Q: What does HSEsol give for CuSc2Al3O8 (space group P1)?
A: The calculated E_gap is 3.38 eV.

Task: estimate the HSE06@PBE result for MgZnO₂ (space group Cm, monoclinic) (uniaxial strain ε = +4.5% along [001]).
Answer: calculated E_gap 3.47 eV
Measurements on MgZnO2 (alloy, P63mc) find a band gap of 4.5 eV (film).

Q: What does PBE give for Te (space group Pm3̄m, cubic) (+1.12% [100]/[001] shear strain)?
A: The calculated E_gap is 0.00 eV.
In experiments on unstrained Te (trigonal), the band gap is 0.33 eV (thermal gap).

Task: estimate the PBEsol result for HfGe5N8 (space group I-4).
Answer: calculated E_gap 1.47 eV

Task: estimate the HSE06@PBE result for AlPO₄ (space group I4̄, tetragonal).
Answer: calculated E_gap 7.56 eV
Measurements on AlPO4 (phase not stated) find an optical gap of 8.1 eV.

Task: estimate the PBEsol result for MoNbAg2Al4 (space group Pmm2) (-2.4% biaxial strain in the (100) plane, other dimensions held).
Answer: calculated E_gap 0.00 eV

Task: estimate the HSE06@PBE result for Mg2Zn3O5 (space group Imm2) (+3% biaxial strain in the (010) plane, other dimensions held).
Answer: calculated E_gap 3.05 eV
When Zn0.6Mg0.4O (alloy, wurtzite, P63mc) is measured, the optical gap is 4.35 eV (film, 298 K, approximate, excitonic absorption edge, barrier layers, optical transmittance).

Task: estimate the PBE result for HgSe (space group P3₂21, trigonal) (remark: doubtful).
Answer: calculated E_gap 1.10 eV
Measurements on HgSe (F-43m) find a band gap of 0.0 eV (zero-gap material).

Task: estimate the optB88-vdW result for Sc₂TlP₃ (space group P6̄m2, hexagonal).
Answer: calculated E_gap 0.00 eV

Task: estimate the PBEsol0 result for cubic diamond (C).
Answer: calculated E_gap 5.99 eV
Experiment gives C (Fd-3m) a band gap of 5.45 eV (diamond, undoped).

Task: estimate the PBEsol result for Mn3SnC (space group Pm-3m) (+2% biaxial strain in the (001) plane).
Answer: calculated E_gap 0.00 eV
As measured, unstrained Mn3SnC (Pm-3m) has a band gap of 0 eV (a metal, no gap).

Q: What does LDA give for AsP₂ (space group C2/m, monoclinic)?
A: The calculated E_gap is 0.00 eV.